DFT results

Formula & Space group & Case & measured & Functional & Result \\
\hline
SrAgPdSi$_{2}$ & I$\bar{4}$m2, #119 & - & - & DFT (LDA) & density of states within about 0.2 eV of the Fermi energy 0.429 states/eV per atom \\
W & Im-3m & +1% uniaxial strain along [111] & W (Im-3m): product of resistivity and mean free path = 10.1 10⁻¹⁶ Ω m² (film, by Fuchs' model, Fuchs-Sondheimer fit of resistivity against thickness); unstrained W (Im-3m): plasma energy = 6.41 eV (Drude fit by eye to infrared optical constants), plasma energy = 6.2 eV (295 K, Drude fit) & TM & density of states within about 0.2 eV of the Fermi energy 0.425 states/eV per atom; ⟨v$_{F}$⟩ 8.080 10⁵ m/s; orientationally averaged unscreened plasma frequency 7.341 eV; ab-plane unscreened plasma frequency 7.360 eV; Drude ħω_p (c-axis component) 7.304 eV; bulk resistivity × MFP, directional mean 8.923 10⁻¹⁶ Ω m² \\
PtTiTe$_{3}$S & P3m1, #156 & - & - & rVV10 & density of states within about 0.2 eV of the Fermi energy 0.670 states/eV per atom; degree of spin polarisation around E$_{F}$ 47.62 %; G$_{Hill}$ 18.52 GPa; aggregate Young's modulus Y (VRH) 48.14 GPa; elastic stiffness coefficient c$_{11}$ 95.45 GPa; elastic stiffness coefficient c$_{12}$ 36.46 GPa \\
ordered MgCd$_{1.5}$Zn$_{0.5}$Sc & P$\bar{4}$m2, #115 & - & - & DFT (LDA) & density of states within about 0.2 eV of the Fermi energy 0.390 states/eV per atom \\